First-principles data

With DFT (PBE), we obtain for trigonal AlGaInP3 [P3m1, No. 156] a C13 of 36.26 GPa, a C33 of 148.3 GPa, a C44 of 36.70 GPa, a νH of 0.257, an estimated Vickers hardness (empirical correlation) of 6.270 GPa and a polycrystalline longitudinal sound velocity of 5.839 km/s.
With r2SCAN+rVV10, we obtain for a 2D sheet of monoclinic MoWS2Te2 [Cm, No. 8] (1-layer) an electron affinity (EA) of 3.9 eV.
Calculations on a 2D sheet of δ-gallium selenide (3L) with PBE+D3(BJ) yield an ionization potential of 5.3 eV. As measured, GaSe (P-6m2) has an ionisation energy of 5.4 eV (ultraviolet photoemission in ultrahigh vacuum).
With DFT (PBEsol), we obtain for the (100) surface of VCoSi [Pnma] (6.0 Å film) an electron work function of 4.9 eV.